DFT results

- SnAuLa (F-43m, no. 216): r²SCAN electronic permittivity by r2SCAN 25.07
- LaTaO4 (Cmc21): r²SCAN electronic permittivity by r2SCAN 4.69; vs lab value: LaTaO4 (monoclinic P21/c): electronic permittivity = 4.63 (ceramic, 300 K, infrared reflectivity fit)
- In2AgLiSe4 (I-4, no. 82): r²SCAN electronic permittivity by r2SCAN 6.43
- MoLa3N5 (I4/mcm, no. 140): r²SCAN electronic permittivity by r2SCAN 8.88
- Rh2O3 (R-3c): r²SCAN electronic permittivity by r2SCAN 14.22
- Hf3Ba2O8 (Cmmm, no. 65): r²SCAN electronic permittivity by r2SCAN 4.33
- chalcopyrite AlAgTe2: r²SCAN electronic permittivity by r2SCAN 7.63
- ZrLi2F6 (C2/c, no. 15): r²SCAN electronic permittivity by r2SCAN 2.42
- B2 TlCl: r²SCAN electronic permittivity by r2SCAN 5.15; vs lab value: electronic permittivity = 5.1 (CsCl type, infrared reflectivity oscillator fit)
- YbCsCl3 (Pm-3m, no. 221): r²SCAN electronic permittivity by r2SCAN 3.21
- BiTlCs2F6 (Fm-3m, no. 225): r²SCAN electronic permittivity by r2SCAN 2.80
- CuGaI2Br2 (P-4): r²SCAN electronic permittivity by r2SCAN 4.38
- HfCaCs2Te4 (I-42m, no. 121): r²SCAN electronic permittivity by r2SCAN 4.87
- Rb2AgIrF6 (Fm-3m): r²SCAN electronic permittivity by r2SCAN 2.79
- Ba2AsI (R-3m, no. 166): r²SCAN electronic permittivity by r2SCAN 5.51
- AlRb3O3 (C2/m, no. 12): r²SCAN electronic permittivity by r2SCAN 2.77